First-principles data

Within r2SCAN+U, manganese tantalum oxide (Mn3Ta2O8) in I4_1/a, tetragonal is found to have a min ω_opt(Γ) of 37 cm^-1. Within DFT-PBEsol, a Ni3Sn-type InTi3(20-21) slab is found to have a work function of 4.20 eV. Within r2SCAN+D4, Ta2AsS10 in P21212 is found to have a net magnetic moment μ of 0.00 Bohr magnetons per atom. lead nickel fluoride (PbNiF6) in R-3, rhombohedral was studied in r2SCAN+U, Reuss's bound at 300 K, where its K_R (300 K, r2SCAN+U) equals 21.4 GPa. ClI3Nb in C2/m, monoclinic was studied in r2SCAN+rVV10, where its largest eigenvalue of κ_lat (r2SCAN, phonon BTE, T = 300 K) equals 3.25 W/m·K. Within r2SCANh, BiCaLaO6Sr in Pc, monoclinic is found to have a volume of 14.8 Å^3/atom. tantalum beryllium boride (TaBe2B2) in I4/mmm, tetragonal was studied in DFT-r2SCAN, where its crystal density equals 8.52 g/cm3, its formation energy with respect to competing phases equals 50 meV/atom, its E_coh equals 5.98 eV atom⁻¹ and its DOS at E_F equals 0.27 per eV per atom. Within DFT-HSE06, DGG in Ia-3d, cubic (remark: 4f levels left out) is found to have a computed lowest direct bandgap of 5.29 eV. calcite-type magnesium carbonate was studied in DFT-r2SCAN, where its net magnetic moment μ equals 0.00 Bohr magnetons per atom. ZnInSbSe in R3m was studied in HSE06+D3, where its E_f equals -0.35 eV atom⁻¹. bismuth indium telluride (BiIn4Te3) in I4/mmm, tetragonal was studied in r2SCAN+rVV10, where its crystal density equals 7.35 g/cm3, its formation energy with respect to competing phases equals 26 meV/atom, its E_coh equals 2.89 eV atom⁻¹ and its DOS at E_F equals 0.35 per eV per atom. Within strained cells' stresses (r2SCAN+rVV10), CdGaSbTe in Pmn2_1, orthorhombic (temperature: 300, bands: hse06, carriers: electrons, doping: 19) is found to have a longitudinal elastic constant supplied to AMSET of 77 GPa. α-AgGaO2 in R-3m was studied in r2SCANh, where its static dielectric constant ε_0 equals 10.2. Bi2O2Sr2Te3 in C2/m, monoclinic was studied in r2SCAN+rVV10, where its a-axis lattice thermal conductivity at 300 K (r2SCAN, phonon BTE) equals 0.90 W/m·K, its r2SCAN lattice thermal conductivity κ_L in the b direction at 300 K from the phonon Boltzmann equation equals 2.48 W/m·K, its lattice contribution to the c-axis thermal conductivity at 300 K from Boltzmann transport theory at the r2SCAN level equals 1.07 W/m·K, its mean free path above which phonons carry half of the heat at 300 K (Boltzmann transport, r²SCAN) equals 12.9 nm, its lattice contribution to the thermal conductivity at 300 K (directional average, single isotope per element, r2SCAN + BTE) equals 1.59 W/m·K and its τ_4ph⁻¹/τ_tot⁻¹ for heat-carrying modes (r2SCAN-BTE, T = 300 K) equals 11.6 %. In2O3 in Pbcn was studied in DFT-HSE06, where its volume equals 12.3 Å^3/atom. As measured, In2O3 (R-3c) has a volume of 12.61 Å³/atom (diffraction). BiCl2NdO2 in P4mm, tetragonal was studied in r2SCANh, where its crystal density equals 6.80 g/cm3 and its formation energy with respect to competing phases equals 1 meV/atom. Within DFT-r2SCAN, zinc silicate-III in Pnma, orthorhombic is found to have a largest eigenvalue of κ_lat (r2SCAN, phonon BTE, T = 300 K) of 12.74 W/m·K. OTeZr in P4/nmm, tetragonal was studied in DD-r2SCANH with spin-orbit coupling, where its computed band gap equals 1.18 eV. iron gallium oxide (Fe9Ga7O24) in P1, triclinic was studied in r2SCAN+U with the gap of HSE06, with independent particles, where its imaginary part of the film's refractive index at 193 nm equals 1.02 and its real part of the film's complex refractive index at 193 nm equals 2.01. strontium platinum oxide (Sr4PtO6) in R-3c, rhombohedral was studied in r2SCAN+rVV10, where its volume equals 14.7 Å^3/atom. In the lab, Sr4PtO6 (R-3c) shows a volume of 14.81 Å³/atom (diffraction). Within r2SCAN+U, vanadium oxide (V12O29) in Pm, monoclinic (remark: the magnetic order is undecided) is found to have a net magnetic moment μ of 0.05 Bohr magnetons per atom. The (103) face of magnesium mercury zinc selenide (MgHgZn2Se4) in I-42m, tetragonal was studied in DFT-r2SCAN, where its surface formation energy equals 0.47 J/m2. Within DFT-r2SCAN, Ti2ZnN in Cmcm is found to have an electrical resistivity due to phonon scattering at 300 K in the direction of highest conductivity (r²SCAN plus any spin-orbit coupling correction) of 38.25 micro-ohm cm. Tm2Au2Sn in P42/mnm was studied in DFT-r2SCAN, where its volume equals 22.2 Å^3/atom. PbBiO2Br in I4mm was studied in a photodiode's simulation (drift-diffusion, with HSE06's gap and AMSET on r2SCAN's bands), where its PD bandwidth equals 3.10 GHz, its bandwidth-efficiency product (BEP) equals 1.70 GHz and its saturation current density J_sat equals 2750.1 A/cm². Within r2SCAN+U, Li2FeW2O8 in P-1 is found to have a volume of 10.6 Å^3/atom. nickel indium arsenide (Ni7InAs2) in I4/mmm, tetragonal was studied in DFT-r2SCAN, where its E_f equals -0.17 eV atom⁻¹. Within DFT-r2SCAN, a magnesium pyroborate(10-2) slab in P-1, triclinic is found to have an E_vac − E_VBM of 6.14 eV. The (10-11) surface of GdV6Sn6 in P6/mmm was studied in DFT-r2SCAN, where its work function equals 4.44 eV. sodium scandium selenide (NaSc3Se4) in P6_3/mmc, hexagonal was studied in r2SCAN, with independent particles, where its imaginary part of the film's refractive index at 365 nm equals 1.00 and its real part of the film's complex refractive index at 365 nm equals 2.67. Within Boltzmann equation in the hybrid HSE06, InAsO3 in R3m (temperature: 300) is found to have a HSE06-BTE ⟨κ_l⟩ at 300 K of 6.99 W/m·K, a phonon thermal conductivity κ_ph in the direction where it is lowest, from the Boltzmann equation with HSE06 at 300 K of 5.85 W/m·K, a κ_L anisotropy (max/min) at 300 K from the HSE06 phonon BTE of 1.29, a mode-averaged relative phonon linewidth ⟨Γ/ω⟩ (HSE06 + BTE, 300 K) of 3.23 % and a κ_C/(κ_P + κ_C) at 300 K (phonon BTE, HSE06) of 1.90 %. zirconium niobium silicide (ZrNbSi) in I4/mmm, tetragonal was studied in r2SCAN, harmonic, where its r2SCAN-calculated lowest optical vibrational frequency at Γ (minus sign for imaginary modes) equals 139 cm^-1, its r2SCAN maximum zone-center phonon frequency without the nonanalytic correction equals 349 cm^-1, its softest cell-doubling zone-boundary phonon in r2SCAN (imaginary frequencies given as negative) equals 49 cm^-1, its phonon ω_min (r2SCAN, negative if imaginary, else 0) equals 0 cm^-1, its ω_max (r2SCAN) equals 363 cm^-1 and its mean vibrational frequency from the r²SCAN functional equals 227 cm^-1.